{"compound": "MgScAu2", "space_group": "P63/mmc", "system": "(10-10) surface, 11.8 Å film", "method": "hybrid DFT (HSE06)", "density of electronic states g(E) within roughly 0.2 eV on either side of the Fermi level [states/eV per atom]": 0.473}
{"compound": "βII-lithium iron silicate", "system": "Sb_Fe defect, 1 out of 4", "method": "r²SCAN0", "remark": "doubtful: the moment doesn't fit the electron count, so bands are partly filled on this k-mesh", "calculated largest energy gap near the Fermi level [eV]": 3.918, "calculated energy of the lowest unoccupied state relative to the highest occupied state [eV]": 0.000, "cell spin magnetic moment [Bohr magnetons]": 11.25, "maximum site-projected spin moment [Bohr magnetons]": 3.519}
{"compound": "AgPtO2", "space_group": "No. 10", "system": "Pd_Ag defect (site 2 of 2), 1 out of 6", "method": "AM05", "cell spin magnetic moment [Bohr magnetons]": 0.955, "maximum site-projected spin moment [Bohr magnetons]": 0.503}
{"compound": "Sc6Sb5Te", "space_group": "C2/m", "system": "(010) surface, 6.2 Å film", "method": "hybrid DFT (HSE06)", "workfunction [eV]": 4.04}
{"compound": "Ga2PAs", "space_group": "P21/m", "method": "DFT (r2SCAN)", "volume per atom [Å3/atom]": 21.7}
{"compound": "FeTa5", "space_group": "No. 123", "method": "PET-OMat-S (machine-learned potential)", "volume per atom [Å3/atom]": 17.0}
{"compound": "BiAuPtBaSb", "space_group": "No. 11", "method": "r²SCAN+D3(BJ)+SOC", "density of electronic states g(E) within roughly 0.2 eV on either side of the Fermi level [states/eV per atom]": 0.324}
{"compound": "Ca4Ag3Ge", "space_group": "R-3m", "system": "Si substituting for Ge, 1 in 4", "method": "r²SCAN+SOC", "density of electronic states g(E) within roughly 0.4 eV on either side of the Fermi level [states/eV per atom]": 0.416}
{"compound": "Mg2K2Si2O7 (10-10)", "space_group": "No. 162", "system": "film thickness 4.4 Å", "method": "sX-LDA", "EA [eV]": 1.23}
{"compound": "TiNiCu2", "system": "(010) film, about 8 Å thick (on the ordered crystal's own axes), with Ag for the outermost Cu", "method": "hybrid DFT (HSE06)", "density of electronic states g(E) within roughly 0.2 eV on either side of the Fermi level [states/eV per atom]": 0.461}
{"compound": "PtCoFeMn", "space_group": "No. 99", "method": "PET-OMat-S (machine-learned potential)", "formation energy [eV per atom]": -0.03}
{"compound": "Rh14FeCr", "space_group": "No. 123", "system": "neutral V_Rh defect (site 5 of 5), 32-atom simulation cell", "method": "r²SCAN+rVV10", "remark": "doubtful", "density of electronic states g(E) within roughly 0.4 eV on either side of the Fermi level [states/eV per atom]": 1.191, "spin polarisation near the Fermi level [%]": 7.05, "cell spin magnetic moment [Bohr magnetons]": 8.739, "maximum site-projected spin moment [Bohr magnetons]": 3.448}
{"compound": "Ti8C4N3O", "space_group": "No. 166", "system": "neutral O_i defect, 32 atoms per supercell, pure elements as reference", "method": "OFR2", "remark": "doubtful: it includes the strain energy of another functional's geometry", "ΔEf [eV]": 1.75}
{"compound": "Ni7W6", "space_group": "No. 166", "method": "SevenNet-0 (machine-learned potential)", "remark": "without LO-TO splitting", "top zone-centre optical mode [cm^-1]": 393}
{"compound": "Pt3Co (100)", "space_group": "No. 139", "system": "film thickness 7.6 Å", "method": "r²SCAN+rVV10", "workfunction [eV]": 5.33}
{"compound": "VSiTe", "space_group": "No. 129", "system": "two-dimensional structure, 2-layer", "method": "rVV10", "cleaving energy [J/m2]": 0.52}
{"compound": "Co2NiGe2", "space_group": "No. 51", "system": "As_Ge defect (9-fold site), 1 out of 12", "method": "DFT (LDA)", "density of electronic states g(E) within roughly 0.4 eV on either side of the Fermi level [states/eV per atom]": 0.731}
{"compound": "Ca2Au4AgGa3", "space_group": "P-4m2", "system": "neutral Ga interstitial, 30-atom cell", "method": "HISS", "density of electronic states g(E) within roughly 0.4 eV on either side of the Fermi level [states/eV per atom]": 0.309}
{"compound": "RuSr4O6", "space_group": "No. 167", "method": "PBEsol+DMFT", "highest long-lived on-site d-electron moment in the paramagnetic (PM) phase [Bohr magnetons]": 1.723, "max. instantaneous d moment [Bohr magnetons]": 2.074}
{"compound": "chalcopyrite ZnSiAs2", "space_group": "I-42d", "method": "RS-DDH", "calculated largest energy gap near the Fermi level [eV]": 1.568, "calculated energy of the lowest unoccupied state relative to the highest occupied state [eV]": 1.568, "measured": "band gap = 1.7 eV"}
{"compound": "Sc4ZrN5", "space_group": "Immm", "method": "PET-MAD-S 1.6 (machine-learned potential)", "lowest optical phonon frequency at Γ (imaginary shown as negative) [cm^-1]": 158.3}
{"compound": "Al2CuPd", "space_group": "No. 123", "method": "DFT (r2SCAN)", "density of electronic states g(E) within roughly 0.4 eV on either side of the Fermi level [states/eV per atom]": 0.195}
{"compound": "NiZn2Ba3O6", "space_group": "No. 5", "method": "DFT (r2SCAN)", "formation energy [eV per atom]": -2.15}
{"compound": "TaCrN", "space_group": "P31m", "system": "O substituting for N (site 2 of 2), 1 in 9", "method": "r²SCAN+rVV10", "density of electronic states g(E) within roughly 0.4 eV on either side of the Fermi level [states/eV per atom]": 0.698}
{"compound": "CdSnSrSb2", "space_group": "No. 36", "method": "DFT (r2SCAN)", "volume per atom [Å3/atom]": 31.2}
{"compound": "BaSrRu2O6", "space_group": "I-42m", "system": "Bi substituting for Ru, 1 in 6", "method": "DFT (r2SCAN)", "substitution energy [eV]": 0.59}
{"compound": "Ag2CuSn3", "space_group": "No. 167", "method": "DFT (r2SCAN)", "density ρ [g/cm3]": 8.122, "mean nearest-neighbor separation [Å]": 2.727, "unit cell dimension a [Å]": 7.470, "c-axis lattice parameter [Å]": 16.13, "average distance between Cu and its 8 nearest neighbours [Å]": 2.767, "average distance between Ag and its 8 nearest neighbours [Å]": 2.808}
{"compound": "Mg4Au3Ga", "space_group": "P4/mmm", "system": "(110) surface, 11.6 Å film", "method": "hybrid DFT (HSE06)", "density of electronic states g(E) within roughly 0.2 eV on either side of the Fermi level [states/eV per atom]": 0.284}
{"compound": "BiSb3S3Te3", "system": "two-dimensional structure", "method": "MS0", "EA [eV]": 4.52}
{"compound": "Ni2LaMgP2", "space_group": "No. 164", "method": "r²SCAN+SOC", "density of electronic states g(E) within roughly 0.4 eV on either side of the Fermi level [states/eV per atom]": 0.438}
{"compound": "MoTiS3Te", "space_group": "No. 156", "system": "Bi_Mo defect (next to 6 S), 1 out of 6", "method": "r²SCAN+D3(BJ)", "unit cell dimension a [Å]": 3.417, "c-axis lattice parameter [Å]": 24.93, "average nearest-neighbor distance at the 6-coordinate dopant site [Å]": 2.752, "atomic volume change ΔΩ/Ω0 [%]": 4.196}
{"compound": "In2IrBa (11-20)", "space_group": "No. 160", "system": "film thickness 9.3 Å", "method": "DFT (LDA)", "density of electronic states g(E) within roughly 0.2 eV on either side of the Fermi level [states/eV per atom]": 0.803}